Computed values

formula; space group; system; experimental value; method; remark; result
rhombohedral tetraaluminium tricarbide; -; -1.5% biaxial strain in the (0001) plane; unstrained Al4C3 (R-3m): volume = 11.42 Å³/atom (diffraction); r²SCAN; -; volume 11 Å³ per atom
Hf2 O6 Pb1 Sr1; P4/mmm, no. 123; -; -; GGA-PBEsol; -; "density 9.016 g/cm³; mean distance to the nearest neighbour 2.217 Å; lattice constant a 5.796 Å; lattice constant c 4.100 Å; mean distance from the Pb site to its 12 nearest neighbours 2.913 Å"
F3 Li1 Ta1; P6₃/mmc, no. 194; -; -; GGA-PBEsol; -; "density of states within about 0.2 eV of the Fermi level 0.896 states/eV per atom; shear modulus (Hill average) 9.85 GPa; Young's modulus (Hill average) 27.86 GPa; elastic constant C11 52.66 GPa; elastic constant C12 49.93 GPa; elastic constant C13 25.39 GPa"
YScIn2N4; Cm; -; -; GW (G₀W₀@PBE); -; calculated band gap 1.7 eV
β1-trinickel silicide; -; +1.2% biaxial strain in the (111) plane; -; r²SCAN; -; mean Fermi velocity 1.700 10⁵ m/s
Pt5PdGe2Si; Amm2; at 3 GPa; -; PET-OMat-S (machine-learned potential); -; volume 15 Å³ per atom
Hf1 O6 Si2; C222, no. 21; -; -; GGA-PBE; doubtful: it includes the strain energy of another functional's geometry; formation energy -2.9 eV per atom
AuCu3Ge4; P2/m; +3% uniaxial strain along [100]; -; GGA-PBE; -; density of states within about 0.2 eV of the Fermi level 0.354 states/eV per atom